{"compound": "Ba₅Hf₄O₁₃", "space_group": "I4/mmm", "method": "r2SCAN", "a-axis length [angstrom]": 4.162, "lattice constant c [angstrom]": 38.43, "density ρ [g cm⁻³]": 8.025, "mean distance to the closest neighbouring atom [angstrom]": 2.248, "minimum distance from Hf to its nearest neighbors [angstrom]": 2.069, "first-shell Hf bond distance (max.) [angstrom]": 2.107}
{"compound": "Rb₃Se₄Ta", "space_group": "I-43m", "method": "HSE06", "a-axis length [angstrom]": 8.410, "density ρ [g cm⁻³]": 4.206, "mean distance to the closest neighbouring atom [angstrom]": 2.789}
{"compound": "Cu₂La₂O₅", "space_group": "Pbam", "system": "-0.8% biaxial strain in the (100) plane", "method": "r2SCAN", "a-axis length [angstrom]": 5.490, "lattice parameter b [angstrom]": 10.42, "lattice constant c [angstrom]": 3.863, "density ρ [g cm⁻³]": 7.287, "mean distance to the closest neighbouring atom [angstrom]": 2.035, "minimum distance from Cu to its nearest neighbors [angstrom]": 1.903, "measured": "Cu2La2O5 (Pbam): a = 5.549, b = 10.477, c = 3.88 Å (diffraction, on the paper's own axes)"}
{"compound": "Co₂Ni₈Rh", "space_group": "C2/m", "system": "-1.6% biaxial strain in the (010) plane", "method": "PBEsol", "a-axis length [angstrom]": 12.45, "lattice parameter b [angstrom]": 3.553, "lattice constant c [angstrom]": 5.445, "density ρ [g cm⁻³]": 9.857, "mean distance to the closest neighbouring atom [angstrom]": 2.400, "minimum distance from Ni to its nearest neighbors [angstrom]": 2.379}
{"compound": "F₄HLi₅", "space_group": "R-3m", "system": "+3% biaxial strain in the (0001) plane", "method": "HSE06", "a-axis length [angstrom]": 2.918, "lattice constant c [angstrom]": 34.48, "density ρ [g cm⁻³]": 2.189, "mean distance to the closest neighbouring atom [angstrom]": 2.037, "minimum distance from Li to its nearest neighbors [angstrom]": 2.033, "first-shell Li bond distance (max.) [angstrom]": 2.054}
{"compound": "Pd₅Pt₂", "space_group": "C2/m", "method": "r2SCAN", "a-axis length [angstrom]": 8.763, "lattice parameter b [angstrom]": 3.921, "lattice constant c [angstrom]": 6.188, "density ρ [g cm⁻³]": 14.54, "mean distance to the closest neighbouring atom [angstrom]": 2.752, "angle between the a and c axes of the conventional cell [deg]": 97.87}
{"compound": "Al₆As₃GaSb₄", "space_group": "R3m", "system": "+3% biaxial strain in the (0001) plane", "method": "HSE06", "a-axis length [angstrom]": 4.339, "lattice constant c [angstrom]": 71.38, "density ρ [g cm⁻³]": 4.039, "mean distance to the closest neighbouring atom [angstrom]": 2.570, "minimum distance from As to its nearest neighbors [angstrom]": 2.467, "first-shell As bond distance (max.) [angstrom]": 2.602}
{"compound": "ZrSiC2", "space_group": "P3m1", "method": "r2SCAN", "a-axis length [angstrom]": 3.355, "lattice constant c [angstrom]": 27.45, "density ρ [g cm⁻³]": 4.447, "mean distance to the closest neighbouring atom [angstrom]": 1.965, "minimum distance from Si to its nearest neighbors [angstrom]": 1.844, "first-shell Si bond distance (max.) [angstrom]": 2.017}
{"compound": "ordered Nb₃In₀.₂₅Al₀.₇₅", "space_group": "Pmmm", "system": "-1.5% uniaxial strain along [010]", "method": "r2SCAN", "a-axis length [angstrom]": 5.229, "lattice parameter b [angstrom]": 5.157, "lattice constant c [angstrom]": 10.45, "density ρ [g cm⁻³]": 7.723, "mean distance to the closest neighbouring atom [angstrom]": 2.626, "minimum distance from Nb to its nearest neighbors [angstrom]": 2.466}
{"compound": "O₂Si", "space_group": "Cc", "method": "HSE06", "a-axis length [angstrom]": 5.100, "lattice parameter b [angstrom]": 8.778, "lattice constant c [angstrom]": 8.396, "density ρ [g cm⁻³]": 2.124, "mean distance to the closest neighbouring atom [angstrom]": 1.605, "angle between the a and c axes of the conventional cell [deg]": 91.18, "measured": "a = 18.54, b = 4.99, c = 23.83 Å (X-ray diffraction, on the paper's own axes), density = 2.26 g/cm³ (low tridymite (monoclinic))"}
{"compound": "C₃H₉ClSn", "space_group": "P2₁/m", "system": "at 2 GPa", "method": "HSE06+D3", "a-axis length [angstrom]": 5.905, "lattice parameter b [angstrom]": 7.516, "lattice constant c [angstrom]": 6.481, "density ρ [g cm⁻³]": 2.301, "mean distance to the closest neighbouring atom [angstrom]": 1.255, "minimum distance from H to its nearest neighbors [angstrom]": 1.085}
{"compound": "K3TeO3F3", "space_group": "R3", "system": "-1.5% biaxial strain in the (0001) plane", "method": "HSE06", "a-axis length [angstrom]": 6.197, "lattice constant c [angstrom]": 15.64, "density ρ [g cm⁻³]": 3.350, "mean distance to the closest neighbouring atom [angstrom]": 2.137, "minimum distance from F to its nearest neighbors [angstrom]": 2.013, "first-shell F bond distance (max.) [angstrom]": 2.013}
{"compound": "Mo2STe3", "space_group": "P3m1", "system": "+3% biaxial strain in the (0001) plane", "method": "rev-vdW-DF2", "a-axis length [angstrom]": 3.554, "lattice constant c [angstrom]": 26.86, "density ρ [g cm⁻³]": 6.858, "mean distance to the closest neighbouring atom [angstrom]": 2.659, "minimum distance from S to its nearest neighbors [angstrom]": 2.487, "first-shell S bond distance (max.) [angstrom]": 2.489}
{"compound": "Cr2W5", "space_group": "C2/m", "system": "-1.2% biaxial strain in the (010) plane", "method": "r2SCAN", "a-axis length [angstrom]": 9.630, "lattice parameter b [angstrom]": 3.121, "lattice constant c [angstrom]": 6.833, "density ρ [g cm⁻³]": 16.73, "mean distance to the closest neighbouring atom [angstrom]": 2.636, "minimum distance from W to its nearest neighbors [angstrom]": 2.623}
{"compound": "Cd₄HgSe₃Te₂", "space_group": "Cm", "system": "-1.5% biaxial strain in the (100) plane", "method": "r2SCAN", "a-axis length [angstrom]": 7.859, "lattice parameter b [angstrom]": 4.402, "lattice constant c [angstrom]": 18.13, "density ρ [g cm⁻³]": 6.114, "mean distance to the closest neighbouring atom [angstrom]": 2.683, "minimum distance from Hg to its nearest neighbors [angstrom]": 2.676}
{"compound": "Fe₂Ni₂Pt₃", "space_group": "Cm", "system": "-2% biaxial strain in the (010) plane", "method": "PBEsol", "a-axis length [angstrom]": 8.526, "lattice parameter b [angstrom]": 2.723, "lattice constant c [angstrom]": 7.630, "density ρ [g cm⁻³]": 15.32, "mean distance to the closest neighbouring atom [angstrom]": 2.502, "minimum distance from Fe to its nearest neighbors [angstrom]": 2.420}
{"compound": "C₈H₄N₂", "space_group": "P2₁/c", "system": "at 2 GPa", "method": "HSE06+D3", "a-axis length [angstrom]": 3.680, "lattice parameter b [angstrom]": 6.956, "lattice constant c [angstrom]": 11.24, "density ρ [g cm⁻³]": 1.508, "mean distance to the closest neighbouring atom [angstrom]": 1.145, "minimum distance from H to its nearest neighbors [angstrom]": 1.078, "measured": "C8H4N2 (P21/c): a = 3.868, b = 7.08, c = 12.127 Å (single crystal, 293 K, single-crystal diffraction, on the paper's own axes)"}
{"compound": "Ag₆HfMg₃Ti₂", "space_group": "Cmmm", "system": "-2% uniaxial strain along [100]", "method": "r2SCAN", "a-axis length [angstrom]": 4.261, "lattice parameter b [angstrom]": 12.97, "lattice constant c [angstrom]": 7.778, "density ρ [g cm⁻³]": 7.679, "mean distance to the closest neighbouring atom [angstrom]": 2.867, "minimum distance from Mg to its nearest neighbors [angstrom]": 2.857}
{"compound": "AlCs₂FH₄", "space_group": "P4/mmm", "method": "HSE06", "a-axis length [angstrom]": 6.408, "lattice constant c [angstrom]": 3.948, "density ρ [g cm⁻³]": 3.236, "mean distance to the closest neighbouring atom [angstrom]": 2.091}
{"compound": "CdPbS₆Sn₄", "space_group": "P2/m", "system": "at 4 GPa", "method": "r2SCAN", "a-axis length [angstrom]": 7.005, "lattice parameter b [angstrom]": 4.021, "lattice constant c [angstrom]": 9.744, "density ρ [g cm⁻³]": 5.971, "mean distance to the closest neighbouring atom [angstrom]": 2.789, "minimum distance from S to its nearest neighbors [angstrom]": 2.742}
{"compound": "PtSSe", "space_group": "P3m1", "system": "-1.5% biaxial strain in the (0001) plane", "method": "r2SCAN+rVV10", "a-axis length [angstrom]": 3.585, "lattice constant c [angstrom]": 21.68, "density ρ [g cm⁻³]": 8.427, "mean distance to the closest neighbouring atom [angstrom]": 2.437, "minimum distance from Pt to its nearest neighbors [angstrom]": 2.397, "first-shell Pt bond distance (max.) [angstrom]": 2.492}
{"compound": "CoRhScSi₂", "space_group": "C2", "method": "r2SCAN", "a-axis length [angstrom]": 5.480, "lattice parameter b [angstrom]": 16.39, "lattice constant c [angstrom]": 5.550, "density ρ [g cm⁻³]": 6.043, "mean distance to the closest neighbouring atom [angstrom]": 2.393, "angle between the a and c axes of the conventional cell [deg]": 119.6}
{"compound": "CoIn₈", "space_group": "P-62m", "system": "+0.75% biaxial strain in the (0001) plane", "method": "r2SCAN", "a-axis length [angstrom]": 7.849, "lattice constant c [angstrom]": 3.971, "density ρ [g cm⁻³]": 7.660, "mean distance to the closest neighbouring atom [angstrom]": 2.814, "minimum distance from In to its nearest neighbors [angstrom]": 2.716, "first-shell In bond distance (max.) [angstrom]": 3.225}
{"compound": "F₄Sn", "space_group": "C2/c", "system": "at 2 GPa", "method": "HSE06+D3", "a-axis length [angstrom]": 9.689, "lattice parameter b [angstrom]": 4.882, "lattice constant c [angstrom]": 4.867, "density ρ [g cm⁻³]": 5.729, "mean distance to the closest neighbouring atom [angstrom]": 2.070, "minimum distance from Sn to its nearest neighbors [angstrom]": 2.069, "measured": "F4Sn (tetragonal, I4/mmm) at ambient pressure: density = 4.78 g/cm³ (298 K)"}